Calculated properties

Within DFT-r2SCAN, Li2TlGaSe4 (space group Aem2) (remark: doubtful: it includes the strain energy of another functional's geometry) is found to have an enthalpy of formation of -0.87 eV per atom.
Within DFT-PBEsol, Co3AgAl3 (space group I4mm) (same cell size and shape as Co3AgCu3) is found to have a nearest-neighbor distance averaged over all atoms of 2.430 Å and a mean Al-site bond distance (CN = 12) of 2.620 Å.
RhBiS (space group P213) (under an applied pressure of 3 GPa) was studied in mBJ, where its harmonic average of the effective mass of holes over crystal directions equals 0.391 mₑ.
NbPt2SSe5 (space group P3m1) was studied in rev-vdW-DF2+SOC, where its density of states within about 0.2 eV of the Fermi energy equals 0.404 states/eV per atom.
Pt (space group Fm-3m) was studied in LAK, where its average volume per atom equals 16.1 Å^3/atom. Measurements on Pt (Fm-3m) find a volume of 15.08 Å³/atom (diffraction).
Sn5Ge2Si3 (space group Imm2) was studied in MACE-MPA-0 (machine-learned potential), where its enthalpy of formation equals 0.10 eV per atom.
PdN2F14 (space group I4/m) was studied in r²SCAN+D3(BJ), where its average volume per atom equals 12.4 Å^3/atom.
Within DFT-HSE06, Pb2MnO3 (space group P-3m1) (same cell size and shape as Ba2MnO3) is found to have a net magnetic moment μ of 0.83 Bohr magnetons per atom.
Within EAM (force field), Ti2Co3Cu2 (space group R3m) is found to have a second-order elastic constant C44 of 42.12 GPa, an isotropic Poisson ratio (VRH) of 0.350, a polycrystalline longitudinal sound velocity of 4.983 km/s, a transverse sound velocity vt of the polycrystalline aggregate of 2.393 km/s and an elastic-constant Debye temperature TD of 337.8 K.
Within DFT-r2SCAN, V2Mn2FeAl (space group Cmcm) (same cell size and shape as Nb2Mn2FeAl) (remark: doubtful) is found to have a density of states within about 0.4 eV of the Fermi energy of 0.826 states/eV per atom, a spin polarization near the Fermi level of -18.88 % and a largest single-site spin moment (m_max) of 2.654 μB.
Within DFT-PBEsol, Mn4GeC2As (space group P-6m2) is found to have an enthalpy of formation of -0.14 eV per atom.
Mg3MnO4 (space group Pmmm) was studied in HISS, where its calculated electronic band gap equals 5.18 eV.
Within PBEsol+DMFT, Ni2B (space group I4/mcm) is found to have a calculated electronic band gap of 0.00 eV. When Ni2B (I4/mcm) is measured, the band gap is 0 eV (metallic, no gap).
La4Pb2O (space group I4/mmm) (under uniaxial strain of -1.2% in the [100] direction) was studied in MGGAC, where its calculated electronic band gap equals 0.00 eV.
Within rev-vdW-DF2, ZnAl2GeO6 (space group P-3m1) is found to have a R at 589 nm of 9.573 %, an optical constant n at 589 nm of 1.895, an extinction coefficient at 589 nm of 0.036, an optical constant n at 193 nm of 2.149 and an extinction coefficient at 193 nm of 0.429.
Fe4CoPb2 (space group R-3m) was studied in MACE-MPA-0 (machine-learned potential), where its arithmetic mean of the Voigt and Reuss shear moduli equals 22.61 GPa, its Hill-averaged Young's modulus equals 63.54 GPa, its second-order elastic constant C11 equals 191.5 GPa, its second-order elastic constant C12 equals 100.7 GPa, its second-order elastic constant C13 equals 85.86 GPa and its second-order elastic constant C33 equals 118.9 GPa.
Ru3Ni3Ge2Si2 (space group Cm) (+1% isotropic strain within the (010) plane) was studied in r²SCAN+rVV10, where its average volume per atom equals 13.7 Å^3/atom.
Ni3Ir2PtCu9 (space group Cm) was studied in DFT-HSE06, where its density of states within about 0.4 eV of the Fermi energy equals 0.265 states/eV per atom, its spin polarization near the Fermi level equals -8.27 % and its largest single-site spin moment (m_max) equals 1.127 μB.
Sc4ZrAg (space group P4/mmm) was studied in DFT-HSE06, where its average volume per atom equals 23.5 Å^3/atom.
Mg2Sc6O (space group Fm-3m) (-4.5% isotropic strain within the (110) plane) was studied in PET-OMat-S (machine-learned potential), where its average volume per atom equals 19.8 Å^3/atom.
Within DFT-r2SCAN, GdCuF6 (space group R-3m) (remark: doubtful) is found to have a harmonic average of the effective mass of holes over crystal directions of 1.437 mₑ.
Within DFT-r2SCAN, BaNa6As (space group R-3m) is found to have an average volume per atom of 34.9 Å^3/atom.
Within DFT-r2SCAN, MoMnF5 (space group C2/c) is found to have an enthalpy of formation of -2.71 eV per atom.
Within PBEsol+D3(BJ)-ATM, CaOF (space group C2/m) (+3.6% isotropic strain within the (001) plane) (remark: doubtful) is found to have a harmonic average of the effective mass of holes over crystal directions of 7.703 mₑ.
Within MACE-MPA-0 (machine-learned potential), Nb3Cr2Mo4 (space group P-3m1) is found to have an arithmetic mean of the Voigt and Reuss shear moduli of 71.98 GPa, a Hill-averaged Young's modulus of 198.1 GPa, a second-order elastic constant C11 of 353.8 GPa, a second-order elastic constant C12 of 196.9 GPa, a second-order elastic constant C13 of 238.7 GPa and a second-order elastic constant C33 of 338.1 GPa.
Zr5Pt4Au (space group P4/mmm) was studied in PET-OMat-S (machine-learned potential), where its average volume per atom equals 18.7 Å^3/atom.
Within BLYP, Ta3CoNi2Si3 (space group P3m1) (remark: doubtful: it includes the strain energy of another functional's geometry) is found to have an enthalpy of formation of -0.13 eV per atom.
AgTiSnS4 (space group Imma) (uniaxial ε_[001] = +2%, ε⊥ = 0) was studied in DFT-PBEsol, where its calculated electronic band gap equals 0.00 eV.
Ag2Pd3Sn (space group C2/m) was studied in optB88-vdW, where its average volume per atom equals 17.1 Å^3/atom.
Within DFT-PBEsol, NiAuCuIn (space group P42/mmc) is found to have an average volume per atom of 14.5 Å^3/atom.
Within DFT (LDA), AsCl3 (space group R-3) (under an applied pressure of 6 GPa) (remark: doubtful: it relaxed to a cell whose proportions differ from the given one's by over 8%) is found to have a lowest Γ-point phonon frequency excluding acoustic modes (imaginary reported as negative) of 77.59 cm^-1.
Within DFT-HSE06, Ag2ZrSSe2 (space group Cmc21) is found to have a calculated direct gap Eg,dir of 1.639 eV.